DFT results

| formula | space group | case | functional | result | expt. |
|---|---|---|---|---|---|
| hexagonal intermetallic YV₆Sn₆ | P6/mmm, no. 191 | - | DFT (r2SCAN) | unit-cell parameter a 5.477 Å; lattice parameter c 9.219 Å | a = 5.52, c = 9.168 Å (MgFe6Ge6-type hexagonal, single crystal, 300 K, single-crystal X-ray diffraction) |
| hexagonal intermetallic Ca₂VIr₃ | P6₃/mmc, no. 194 | Ti substituting for vanadium (Ti_V), 1 in 6 | DFT (r2SCAN) | unit-cell parameter a 5.548 Å; lattice parameter c 7.923 Å; avg. dopant–NN distance (6 neighbors) 2.609 Å; relative change in volume per atom 0.529 % | - |
| monoclinic mercury zinc sulfide (Hg₂ZnS₃) | C2, no. 5 | Ga substituting for Hg (Ga_Hg), 12.5% Ga | r²SCAN+D3(BJ) | unit-cell parameter a 6.434 Å; length of lattice vector b 4.338 Å; lattice parameter c 9.406 Å; avg. dopant–NN distance (2 neighbors) 2.300 Å; relative change in volume per atom -0.737 % | - |
| Fe3AuO | Cmcm | - | DFT (r2SCAN) | unit-cell parameter a 2.771 Å; length of lattice vector b 10.23 Å; lattice parameter c 8.796 Å | - |
| tetragonal sodium cadmium tin telluride (Na₂CdSnTe₄) | I-4, no. 82 | Bi substituting for Sn (Bi_Sn), 1 in 4 | DFT (r2SCAN) | unit-cell parameter a 7.259 Å; lattice parameter c 11.79 Å; avg. dopant–NN distance (4 neighbors) 2.939 Å; relative change in volume per atom 1.258 % | - |
| ScIr2Ga4 | R-3m | Si substituting for Ga (10-fold site), 1 in 16 | DFT (r2SCAN) | unit-cell parameter a 4.306 Å; lattice parameter c 20.86 Å; avg. dopant–NN distance (10 neighbors) 2.730 Å; relative change in volume per atom -0.506 % | - |
| trirutile WV₂O₆ | - | - | DFT (r2SCAN) | unit-cell parameter a 4.621 Å; lattice parameter c 8.868 Å | a = 4.629, c = 8.912 Å (trirutile, X-ray powder diffraction) |
| Co3GaN | R-3m | P substituting for N, 1 in 7 | DFT (r2SCAN) | unit-cell parameter a 5.248 Å; lattice parameter c 6.769 Å; avg. dopant–NN distance (6 neighbors) 2.132 Å; relative change in volume per atom 4.361 % | - |
| Pd5AgP | P4/mmm | Pt substituting for Ag, 1 in 4 | DFT (r2SCAN) | unit-cell parameter a 3.924 Å; lattice parameter c 6.913 Å; avg. dopant–NN distance (12 neighbors) 2.797 Å; relative change in volume per atom -0.501 % | - |
| roquesite (copper indium disulfide) | - | Ta substituting for In (Ta_In), 1 in 8 | DFT (r2SCAN) | unit-cell parameter a 5.508 Å; lattice parameter c 11.12 Å; avg. dopant–NN distance (4 neighbors) 2.393 Å; relative change in volume per atom -0.593 % | - |
| HfTiInAl | P4mm | - | DFT (r2SCAN) | unit-cell parameter a 2.972 Å; lattice parameter c 8.488 Å | - |
| WRh3 | P63/mmc | Cu substituting for W, 1 in 6 | DFT (r2SCAN) | unit-cell parameter a 5.444 Å; lattice parameter c 4.345 Å; avg. dopant–NN distance (12 neighbors) 2.714 Å; relative change in volume per atom -0.700 % | - |
| cubic Cs₂PoAt₆ | Fm-3m, no. 225 | Al substituting for Po (Al_Po), 1 in 4 | DFT (r2SCAN) | unit-cell parameter a 12.16 Å; avg. dopant–NN distance (6 neighbors) 2.885 Å; relative change in volume per atom -2.625 % | - |
| monoclinic intermetallic NiPt | P2/m, no. 10 | - | DFT (PBEsol) | unit-cell parameter a 6.426 Å; length of lattice vector b 2.684 Å; lattice parameter c 8.967 Å | - |
| Ta2Nb3CN4 | P-6m2 | V substituting for Nb (site 2 of 2), 1 in 12 | DFT (r2SCAN) | unit-cell parameter a 2.959 Å; lattice parameter c 14.30 Å; avg. dopant–NN distance (6 neighbors) 2.191 Å; relative change in volume per atom -0.934 % | - |
| ZrSe3 | P21/m | Sn substituting for Se (site 2 of 3), 1 in 24 | r²SCAN+D3(BJ) | unit-cell parameter a 5.321 Å; length of lattice vector b 3.750 Å; lattice parameter c 9.722 Å; mean shortest interatomic distance from the doping site 2.648 Å; relative change in volume per atom -0.718 % | - |
| Hf6PtBi | Pm-3 | Pd substituting for Pt, 1 in 4 | DFT (r2SCAN) | unit-cell parameter a 5.507 Å; avg. dopant–NN distance (12 neighbors) 3.077 Å; relative change in volume per atom 0.265 % | - |
| monoclinic Ag₂ZnSiO₄ | Pc, no. 7 | In substituting for Zn (In_Zn), 1 in 4 | DFT (r2SCAN) | unit-cell parameter a 5.509 Å; length of lattice vector b 5.525 Å; lattice parameter c 8.859 Å; avg. dopant–NN distance (4 neighbors) 2.059 Å; relative change in volume per atom 2.842 % | - |
| Nb4W3C3N4 | P3m1 | Zr substituting for W (site 3 of 3), 16.7% Zr | DFT (r2SCAN) | unit-cell parameter a 2.959 Å; lattice parameter c 20.09 Å; avg. dopant–NN distance (6 neighbors) 2.306 Å; relative change in volume per atom 1.520 % | - |
| tetragonal intermetallic MgLa₂Zn | P4/mmm, no. 123 | - | DFT (r2SCAN) | unit-cell parameter a 3.833 Å; lattice parameter c 7.852 Å | - |
| YZr4O9 | P1 | S substituting for O (site 4 of 9), 11.1% S | DFT (r2SCAN) | unit-cell parameter a 5.482 Å; length of lattice vector b 6.059 Å; lattice parameter c 6.245 Å; avg. dopant–NN distance (9 neighbors) 2.796 Å; relative change in volume per atom 8.481 % | - |
| monoclinic magnesium palladium arsenide (Mg₃Pd₄As) | C2/m, no. 12 | - | DFT (r2SCAN) | unit-cell parameter a 7.729 Å; length of lattice vector b 4.457 Å; lattice parameter c 7.688 Å; density ρ 7.636 g/cm^3; average nearest-neighbor distance 2.703 Å; mean bond length at the As site for 8-fold coordination 2.709 Å | - |
| tetragonal iridium nickel gallium silicide (Ir₂Ni₄GaSi) | P-4m2, no. 115 | In substituting for Si (In_Si), 1 in 4 | DFT (r2SCAN) | unit-cell parameter a 3.808 Å; lattice parameter c 6.788 Å; avg. dopant–NN distance (12 neighbors) 2.642 Å; relative change in volume per atom 2.231 % | - |
| Mg5CdS6 | - | (010) film, about 11 Å thick ({110} on the underlying cubic axes) | DFT (PBEsol) | unit-cell parameter a 6.400 Å; length of lattice vector b 6.401 Å; average nearest-neighbor distance 2.501 Å; vertical height h between the lowest and highest atoms 9.462 Å | - |
| orthorhombic In₄NP₂As | Pmm2, no. 25 | Te substituting for P (Te_P), 1 in 8 | DFT (r2SCAN) | unit-cell parameter a 4.085 Å; length of lattice vector b 8.226 Å; lattice parameter c 5.714 Å; avg. dopant–NN distance (4 neighbors) 2.843 Å; relative change in volume per atom 2.634 % | - |
| monoclinic titanium niobium chromium antimonide (Ti₈Nb₂CrSb₅) | C2, no. 5 | Bi substituting for Sb (Bi_Sb) (next to 2 Nb and 8 Ti), 1 in 10 | DFT (r2SCAN) | unit-cell parameter a 11.76 Å; length of lattice vector b 10.49 Å; lattice parameter c 5.319 Å; avg. dopant–NN distance (10 neighbors) 2.957 Å; relative change in volume per atom 0.610 % | - |
| tetragonal intermetallic Hf₃Ni₂Zn | P4/mmm, no. 123 | - | DFT (r2SCAN) | unit-cell parameter a 3.182 Å; lattice parameter c 9.681 Å; density ρ 12.17 g/cm^3; average nearest-neighbor distance 2.742 Å; mean bond length at the Hf site for 14-fold coordination 2.953 Å | - |
| Ca2B2SiO7 | P-421m | Bi substituting for Ca, 1 in 8 | hybrid DFT (HSE06) | unit-cell parameter a 7.114 Å; lattice parameter c 4.897 Å; avg. dopant–NN distance (8 neighbors) 2.582 Å; relative change in volume per atom 2.181 % | - |
| K2MgCl2I2 | I4/mmm | Te substituting for Cl, 1 in 10 | hybrid DFT (HSE06) | unit-cell parameter a 5.123 Å; lattice parameter c 17.97 Å; avg. dopant–NN distance (2 neighbors) 2.791 Å; relative change in volume per atom 3.038 % | - |
| CrB-type scandium monosilicide | - | Ca substituting for Sc (Ca_Sc), 1 in 14 | DFT (r2SCAN) | unit-cell parameter a 4.028 Å; length of lattice vector b 9.949 Å; lattice parameter c 3.675 Å; avg. dopant–NN distance (7 neighbors) 2.911 Å; relative change in volume per atom 1.806 % | - |
| rhombohedral intermetallic Ca₃Cu₄ | R-3, no. 148 | Au substituting for Cu (Au_Cu) (site 1 of 3), 1 in 16 | DFT (PBEsol) | unit-cell parameter a 13.60 Å; lattice parameter c 5.339 Å; avg. dopant–NN distance (8 neighbors) 2.860 Å; relative change in volume per atom 0.997 % | - |
| tetragonal intermetallic Ta₄Pt₅Zn | P4/mmm, no. 123 | Pd substituting for Pt (Pd_Pt) (site 1 of 3), 10% Pd | DFT (r2SCAN) | unit-cell parameter a 2.818 Å; lattice parameter c 19.82 Å; avg. dopant–NN distance (12 neighbors) 2.838 Å; relative change in volume per atom -0.145 % | - |